Computed values

r²SCAN+rVV10 predicts that La3SbPN (P21/m) has a total DOS at the Fermi energy calculated with SOC of 0.016 per eV per atom.
r2SCAN predicts that antiperovskite Nd3InN (Pm-3m) has a mean atomic volume of 25 A^3/atom. In the lab, Nd3InN (Pm-3m) shows a volume of 24.70 Å³/atom (diffraction).
r²SCAN+rVV10 predicts that Ta3NbSe2 (P4mm) has an energy width ΔE of the hyperbolic window of 0.00 eV and an average interband contribution to Im(ε) in the 800–2500 nm range of 38.
r2SCAN gives CoNiPd2As2 (Ibam) an occupation n_4s per As atom of 1.6, a normalized first moment of the occupied As 4s projected density of states about EF of -12.73 eV, an occupation n_4p per As atom of 3.6 and a normalized first moment of the occupied As 4p projected density of states about EF of -5.44 eV.
r2SCAN gives CuInBr4 (P-42c) a band gap Eg neglecting spin-orbit coupling (r2SCAN) of 1.39 eV.
r²SCAN+rVV10 gives Cs2Pd2NpSe4 (C2/m) a Np spin moment magnitude (with SOC) of 2.94 Bohr magnetons and a net spin magnetisation including spin-orbit coupling of 2.55 μB per formula unit.
r2SCAN predicts that Sc6Rh2Ag (Immm) has a reflectivity for light of wavelength 450 nm of 47 %, a reflectivity for light of wavelength 550 nm of 53 %, a reflectivity for light of wavelength 633 nm of 55 % and a reflectivity for light of wavelength 650 nm of 56 %.
r²SCAN+U shifted to the HSE06 gap predicts that CsCo(SO4)2 (P-1) has a calculated optical absorption onset relative to Eg of 0.02 eV, a photon energy at which the direct absorption coefficient reaches 10 μm⁻¹ of 2.88 eV, a direct absorption coefficient at 589 nm of 0.00 per μm and an ideal PCE at 0.5 μm absorber thickness (direct transitions only) of 7.9 %.